Simulation summary

crystal	space group	case	theory	remark	result	observed
WReS4	Pmmn	-	vdW-DF3-opt2	-	DOS near E_F (about ±0.4 eV) 0.400 states/eV per atom	-
(10-11)-oriented Co₂Ni₂Cu₃ surface	#166	8.5 Å thick film	DFT-PBEsol	-	magnetization M 0.68 μB/atom	-
RbIrTe2	R-3m	-	hybrid DFT (HSE06)	-	theoretical electronic band gap 1.54 eV	-
Ti₅In₆	#12	Nb on the Ti site (Nb_Ti) (site 2 of 3), 1 of 15 replaced	DFT (r2SCAN)	-	substitutional energy 0.69 eV	-
B1 CrN	-	-	DFT (r2SCAN)	not the ground state	DOS near E_F (about ±0.4 eV) 0.477 states/eV per atom; spin polarization near the Fermi level 83.94 %; maximum atom-resolved spin moment 2.631 μ_B	ordered moment = 2.4 μB (for Cr, in the orthorhombic phase below the Néel point, by neutron diffraction)
Mg₇Au	#225	neutral N in an interstitial position (Nᵢ), periodic cell with 64 atoms	hybrid DFT (HSE06)	doubtful: the cell's symmetry or starting geometry may have kept it from a lower structure	DOS near E_F (about ±0.4 eV) 0.363 states/eV per atom	-
(100)-oriented YPt₂Cu surface	#139	10.2 Å thick film	HSE03	doubtful: it includes the strain energy of another functional's geometry	surface energy γ 1.54 J/m2	-
Cs₂PdS₂	#36	-	PET-OMAD-S (machine-learned potential)	without LO-TO splitting	highest optical phonon frequency at Γ 315 cm⁻¹	-
Al₂Se₅	#12	atomically thin sheet, thickness 1 layer	DFT (r2SCAN)	-	directionally averaged hole effective mass (harmonic mean) 1.448 m₀	-
(11-20)-oriented SnGeSeTe surface	#160	4.2 Å thick film	DFT (r2SCAN)	-	surface energy γ 0.19 J/m2	-
ordered Cd₀.₂₅Zn₀.₇₅S	#8	-	hybrid DFT (HSE06)	-	theoretical largest gap near E_F 2.873 eV; theoretical energy of the lowest unoccupied state relative to the highest occupied state 2.873 eV	Cd0.25Zn0.75S (alloy, P63mc): band gap = 3.2 eV (film, optical absorption)
HgGa₂Se₂	#12	-	hybrid DFT (HSE06)	-	theoretical electronic band gap 1.79 eV	-
Ni8SnAs2	P-1	(001) surface, 18.0 Å film	DFT (r2SCAN)	-	surface energy γ 1.61 J/m2	-
(100)-oriented W₂IrRh surface	#139	3.9 Å thick film	hybrid DFT (HSE06)	doubtful	electron work function 4.52 eV	-
LaY3O6	R3	Lu substituting for La, 1 in 4	DFT-PBEsol	-	substitutional energy -0.17 eV	-
(11-20)-oriented RbMgSbBr₆ surface	#149	3.5 Å thick film	hybrid DFT (HSE06)	doubtful: the cell's symmetry or starting geometry may have kept it from a lower structure	ionization potential (IP) 6.87 eV	-
CaZnIn5	P4/mmm	Ga substituting for In (12-fold site), 1 in 20	DFT (r2SCAN)	-	lattice parameter a 4.777 Å; unit-cell edge length c 7.541 Å; average bond length at the dopant site (12 nearest neighbors) 3.254 Å; change in average atomic volume -1.269 %	-
Sc₅ZrAu₄	#123	-	DFT (LDA)	-	DOS near E_F (about ±0.4 eV) 1.009 states/eV per atom	-
Hf₈C₅N₃	#166	neutral missing N atom (v_N), periodic cell with 32 atoms	HISS	-	DOS near E_F (about ±0.4 eV) 0.172 states/eV per atom	-
ordered GaTe₀.₅S₀.₅	#186	atomically thin sheet, thickness 1 layer	rVV10	-	energy of cleavage 0.33 J/m2	-
Sb₂Se₂Te	#166	Ga on the Sb site (Ga_Sb), 1 of 26 replaced	DFT (r2SCAN)	doubtful: it includes the strain energy of another functional's geometry	substitutional energy -0.61 eV	-
LaY₂Ir₇Cu₂	#12	Lu on the Y site (Lu_Y), 1 of 6 replaced	r²SCAN+SOC	-	DOS near E_F (about ±0.4 eV) 0.691 states/eV per atom	-
(100)-oriented VAu₃ surface	#129	6.2 Å thick film	r²SCAN+SOC	-	theoretical electronic band gap 0.00 eV	-
Cu₉GaAl₂	#123	Si on the Al site (Si_Al), 1 of 8 replaced	r²SCAN+SOC	doubtful: it includes the strain energy of another functional's geometry	substitutional energy 0.62 eV	-